1. CrN6Ta2W3 (C2/m): BEEF-vdW DOS within ~0.4 eV of EF 0.435 states/eV per atom
2. Fe2NbNi5 (I4/mmm), at the lattice parameters of CrFe2Ni5: PET-OMat-S (machine-learned potential) bulk modulus B 216 GPa
3. LaNiSiSn (Cmcm): r2SCAN mean atomic volume 21 A^3/atom
4. CaAs (P-62m): PBEsol elastic stiffness c33 97.13 GPa, elastic stiffness c44 32.45 GPa, Poisson's ratio (Voigt–Reuss–Hill average) 0.249, polycrystalline longitudinal sound velocity 4.931 km s⁻¹, vt (polycrystal) 2.850 km s⁻¹, θD from the mean sound velocity 319.4 K
5. Ge4Ni2Pt (R-3m), ε_biax = -2.4% in the (0001) plane: r2SCAN mean atomic volume 15 A^3/atom
6. Ni3W (Pm-3n): LDA DOS within ~0.2 eV of EF 0.242 states/eV per atom
7. Cu3Ti2 (I4/mmm), [001]–[100] shear strain: +2.25%: LDA calculated bandgap 0.0 eV
8. CdTe (P42/mnm), +1.12% shear strain between [001] and [110]: PBEsol calculated bandgap 0.8 eV; vs expt.: unstrained CdTe (phase not stated): band gap 1.44 eV (298 K, one of two phases listed, phase not identified)
9. CoIn2 (Fddd), under uniaxial strain of -0.75% in the [001] direction: HISS DOS within ~0.4 eV of EF 0.391 states/eV per atom, energy difference ΔE with respect to the unstrained lattice 0.519 meV/atom, σ_uniaxial (tensile > 0) -1.289 GPa
10. MgTiIrAl (F-43m): HSE06 me* 0.91 m_0
11. AgS2V (P6_3/mmc): WC DOS within ~0.2 eV of EF 0.474 states/eV per atom
12. AlBNP (C2/m): rev-vdW-DF2 me* 0.56 m_0
13. F6RhSn (R-3): SevenNet-l3i5 (machine-learned potential) (remark: without LO-TO splitting) ω_max(Γ) 474 cm^-1
14. AsCuLiRb (P2_1/m): evGW0@PBEsol calculated lowest direct band-gap energy E_dir 1.336 eV
15. N (P6_3/mmc): DD-PBE0 calculated lowest direct band-gap energy E_dir 14.57 eV, median photon energy hν for optical transitions 19.57 eV; vs expt.: N2 (Pa-3): optical gap 8.5 eV (film, 6 K, VUV absorption)
16. Cu2Te (C2/m): rVV10 mean atomic volume 20 A^3/atom
17. Li7TaO6 (R3): HSE06 mean atomic volume 9 A^3/atom
18. Ir2NP3 (P2_1): SevenNet-l3i5 (machine-learned potential) (remark: doubtful: it relaxed to a cell whose proportions differ from the given one's by over 8%) formation energy -0.3 eV per atom
19. PtSn (Pm-3m): PBEsol polycrystalline longitudinal sound velocity 3.232 km s⁻¹
20. CoTa8 (I4/mmm): PBEsol+DMFT maximum dynamically screened moment of a d shell in the paramagnetic state 0.215 μB, largest instantaneous d-electron local moment 1.505 μB, effective mass enhancement 1.061
21. GaIn5P3Sb3 (P3m1), +2.4% strain along [0001], no Poisson relaxation: SG4 energy difference ΔE with respect to the unstrained lattice 5.126 meV/atom, σ_uniaxial (tensile > 0) 2.380 GPa
22. NbSe5Te3W3 (P3m1), under uniaxial strain of +3% in the [0001] direction: r2SCAN+rVV10 strain averaged over the two transverse directions -0.131 %
23. ordered GeSe0.5Te0.5, 2D sheet: rMS-RPBEl reciprocal of the direction-averaged inverse hole effective mass 0.116 m_0
24. CoFe4Sn2 (R-3m), external pressure of 6 GPa: PBEsol DOS within ~0.2 eV of EF 0.625 states/eV per atom, electron spin polarization in an energy window around EF -4.67 %, largest local magnetic moment (spin contribution) 2.360 μB
25. tetragonal zircon BiO4V (I4_1/amd), under uniaxial strain of +1.5% in the [001] direction: r2SCAN mean atomic volume 14 A^3/atom; vs expt.: unstrained BiO4V (I41/amd): volume 14.63 Å³/atom (diffraction)
26. CoFePd6 (P4/mmm), external pressure of 10 GPa: LDA net spin moment 0.9 μB/atom
27. L12 Pt3Ti (Pm-3m), under uniaxial strain of -1% in the [001] direction: PBEsol mean atomic volume 15 A^3/atom; vs expt.: unstrained Pt3Ti (Pm-3m): volume 14.80 Å³/atom (diffraction)
28. B2PbS6Sr (R-3): r2SCAN crystal density 3.528 g/cm^3, mean nearest-neighbour distance 2.014 Å, lattice parameter a 6.232 Å, unit-cell edge length c 21.36 Å, avg. 1NN shell distance (S site) 1.804 Å
29. Ba3PbO5 (P-43m): HSE06 calculated bandgap 1.9 eV
30. Li3MgRh4Zn4 (Cm): PET-OMat-S (machine-learned potential) bulk modulus B 99 GPa
31. OSn (Pnma): DSH calculated bandgap 2.5 eV; vs expt.: OSn (P4/nmm): band gap 0.7 eV (indirect, optical absorption)
32. AgMoPt (Cmmm): PET-OMat-S (machine-learned potential) Voigt–Reuss–Hill shear modulus 58.97 GPa, polycrystalline Young's modulus (Hill) 157.6 GPa, Poisson's ratio (Voigt–Reuss–Hill average) 0.336, polycrystalline longitudinal sound velocity 4.183 km s⁻¹, vt (polycrystal) 2.077 km s⁻¹, θD from the mean sound velocity 274.5 K